Crystal & Symmetry & Case & Theory & Remark & Result & lab value \\
\hline
barium cuprate (BaCuO$_{2}$) & No. 129 & - & SevenNet-l3i5 (machine-learned potential) & - & volume 15.3 Å³ per atom & - \\
Ca2HfFeO6 & Fm-3m & - & HSE12 & - & computed band gap 0.00 eV & - \\
MgTlAlTe$_{4}$ & No. 82 & - & MS2 & doubtful: it includes the strain energy of another functional's geometry & formation energy -0.47 eV per atom & - \\
ZrIr$_{2}$Au & No. 123 & +2% uniaxial deformation along [001] & WC & - & density of states within about 0.2 eV of the Fermi level 0.777 states/eV per atom; mean Fermi velocity 3.343 10⁵ m/s & - \\
TiNi$_{2}$Pt & No. 123 & - & PET-OMat-S (machine-learned potential) & - & elastic constant C44 138.0 GPa; Poisson's ratio (Hill average) 0.290; longitudinal speed of sound in a polycrystal 5.540 km/s; transverse speed of sound in a polycrystal 3.011 km/s; elastic Debye temperature 425.8 K & - \\
Ga$_{2}$B$_{5}$N$_{6}$P & No. 160 & biaxially strained by +1% in the (0001) plane & optPBE-vdW & - & computed smallest direct gap 0.806 eV & - \\
BaCo$_{6}$As$_{2}$ & No. 123 & biaxially strained by +2.4% in the (001) plane & hybrid DFT (HSE06) & - & magnetic moment 1.26 μB per atom & - \\
EuCu$_{2}$Ga$_{2}$ & No. 129 & - & DFT (r2SCAN) & - & bulk modulus 80 GPa & - \\
FePt$_{2}$Ag & No. 123 & - & PBEsol+SOC & - & magnetic moment 0.86 μB per atom & - \\
Ni$_{6}$ZnPb & No. 187 & - & MACE-MPA-0 (machine-learned potential) & - & volume 12.7 Å³ per atom & - \\
Ta$_{2}$WB$_{6}$ & No. 166 & +1% uniaxial deformation along [11$\bar{2}$0] & DFT (r2SCAN) & - & volume 9.1 Å³ per atom & - \\
rhombohedral double perovskite Ba$_{2}$BiSbO$_{6}$ & - & biaxially strained by -1% in the (0001) plane & DFT (r2SCAN) & - & volume 15.6 Å³ per atom & unstrained Ba2BiSbO6 (R-3): volume 15.66 Å³/atom (diffraction) \\
In$_{4}$Al$_{3}$P$_{2}$As$_{5}$ & No. 160 & - & MS1 & - & computed smallest direct gap 0.844 eV & - \\
Ti3Mo5 & Cmmm & - & EAM (force field) & - & volume 16.2 Å³ per atom & - \\
Au$_{3}$Pt$_{4}$Si & No. 123 & P = 9 GPa & PET-OMAD-S (machine-learned potential) & - & volume 14.8 Å³ per atom & - \\
C$_{14}$H$_{10}$N$_{2}$ & No. 14 & P = 2 GPa & HSE06+D3(BJ) & - & volume 8.1 Å³ per atom & C14H10N2 (P21/c) at ambient pressure: volume 9.51 Å³/atom (296 K, diffraction) \\
Ca$_{2}$TiO$_{4}$ & No. 139 & - & hybrid DFT (HSE06) & - & formation energy -3.21 eV per atom & - \\
C$_{7}$H$_{5}$N$_{3}$O$_{6}$ & No. 2 & - & DFT-LDA & - & computed band gap 2.59 eV & - \\
As$_{2}$WTe$_{3}$ & No. 164 & - & r²SCAN+rVV10 & - & density 8.020 g/cm³; mean distance to the nearest neighbour 2.810 Å; lattice constant a 3.849 Å; mean distance from the W site to its 3 nearest neighbours 2.609 Å & - \\
W$_{3}$VS$_{6}$Se$_{2}$ & No. 156 & - & HSEsol & - & magnetic moment 0.08 μB per atom & - \\
Ag3Cu3Pt & Cmcm & +1% biaxial strain in the (100) plane & DFT (r2SCAN) & - & density of states within about 0.4 eV of the Fermi level 0.290 states/eV per atom; energy relative to the unstrained cell 1.614 meV/atom; mean in-plane stress, positive in tension 1.689 GPa & - \\
orthorhombic silicon(IV) sulfide & - & -4.5% biaxial strain parallel to (010), zero out-of-plane strain & rev-vdW-DF2 & doubtful: it relaxed to a cell whose proportions differ from the given one's by over 8% & median energy of the optical transitions 6.938 eV; energy relative to the unstrained cell 24.10 meV/atom; mean in-plane stress, positive in tension -3.686 GPa & - \\
zirconium(IV) molybdate (ZrMo$_{2}$O$_{8}$) & No. 12 & +1.6% uniaxial deformation along [001] & DFT (r2SCAN) & - & hole mass (harmonic mean over directions) 2.279 m_e & - \\
LaCrO3 & R-3c, rhombohedral & +1.5% biaxial strain in the (10-10) plane & DFT (PBEsol) & doubtful & electron effective mass 0.83 electron masses & - \\